[PBEsol] ordered Sn0.25Si0.75 (space group P-4m2), on the lattice of GeSi3: calculated band gap = 0.0 eV
[HSE06@PBE] PtHfSi (space group F-43m), -1.2% biaxial strain in the (001) plane: calculated band gap = 1.5 eV
[PBE] Al4Sr (space group I4/mmm), on the lattice of SrGa4: calculated band gap = 0.0 eV
[LDA] GaAlCdS4 (space group I-4): calculated band gap = 2.4 eV
[r²SCAN] KO3Br (space group R3m), at 1.5 GPa: calculated band gap = 3.9 eV
[PBE+D3] BaGe (space group Cmcm): calculated band gap = 0.0 eV
[HSE06] BAlSb2 (space group P-4m2): calculated band gap = 0.6 eV
[PBE0@PBE] AlB2N3 (space group I-4m2): calculated band gap = 5.2 eV
[revPBE] Pb3ScSe4 (space group Pm-3m): calculated band gap = 0.0 eV
[GW (G₀W₀@PBE)] vacancy-ordered double perovskite SnRb2Cl6, at 0.5 GPa: calculated band gap = 5.0 eV; vs experimental value: SnRb2Cl6 (Fm-3m) at ambient pressure: optical gap 4.42 eV (powder, diffuse reflectance)
[PBEsol] Li2NaSb (space group Fm-3m): calculated band gap = 0.7 eV
[GFN1-xTB (tight binding)] SiC (space group P3m1), at 7.5 GPa: calculated band gap = 2.2 eV; vs experimental value: SiC (4H, P63mc) at ambient pressure: band gap 3.27 eV
[GW (G₀W₀@PBE)] greenockite (CdS): calculated band gap = 2.0 eV; vs experimental value: band gap 2.42 eV (wurtzite, at Γ)
[HSE06] tetragonal TiPbO3, +2.4% biaxial strain in the (001) plane, other dimensions held: calculated band gap = 3.0 eV
[PBE] K2S (space group Fm-3m): calculated band gap = 2.5 eV
[PBE] Ir, +4.5% shear strain between [001] and [110]: calculated band gap = 0.0 eV; vs experimental value: unstrained Ir (fcc, Fm-3m): band gap 0 eV (a metal, no gap)
[GW (G₀W₀@PBE)] MoMgN2 (space group P63/mmc): calculated band gap = 1.3 eV
[PBEsol] ScInN2 (space group R-3m): calculated band gap = 1.8 eV
[PBE+SOC] CdTe: calculated band gap = 0.5 eV; vs experimental value: band gap 1.5 eV (zinc blende)
[HSE06@PBE] ordered Mg0.5Cd0.5S (space group R3m): calculated band gap = 2.9 eV
[HSE06@PBE] Cs2GeF6 (space group Fm-3m): calculated band gap = 8.7 eV
[PBEsol] ZnSe, +1% uniaxial strain along [111]: calculated band gap = 1.2 eV; vs experimental value: unstrained ZnSe (F-43m): band gap 2.7 eV (bulk)
[GW (G₀W₀@LDA)] carobbiite (KF), +2% biaxial strain in the (001) plane, other dimensions held: calculated band gap = 10.0 eV; vs experimental value: unstrained KF (rocksalt, Fm-3m): band gap 10.7 eV
[HSE06] B1 NaI: calculated band gap = 4.8 eV; vs experimental value: band gap 5.8 eV
[HSEsol] SnCs2Br2Cl4 (space group I4/mmm): calculated band gap = 3.2 eV
[HSE06] tetragonal rutile SnO2, -0.75% biaxial strain in the (001) plane: calculated band gap = 2.7 eV; vs experimental value: SnO2 (P42/mnm): band gap 3.6 eV (n-type)
[TPSS] ordered LaSb0.5P0.5 (space group P4/mmm): calculated band gap = 0.0 eV
[PBE] HfTaC2 (space group P4/mmm): calculated band gap = 0.0 eV
[PBE0] B2NP (space group P3m1), +1.5% biaxial strain in the (0001) plane: calculated band gap = 2.2 eV
[HSE06@PBE] Al2GaN3 (space group I4/mmm), +1% uniaxial strain along [100]: calculated band gap = 3.9 eV; vs experimental value: Al2GaN3 (alloy, P63mc): band gap 4.87 eV (film, optical transmittance and reflectance)
[HSE06@PBE] vacancy-ordered double perovskite PbCs2Cl6 (space group Fm-3m): calculated band gap = 2.6 eV
[vdW-DF-cx] gamma-AlTi: calculated band gap = 0.0 eV; vs experimental value: AlTi (phase not stated): band gap 0 eV (metallic, no gap)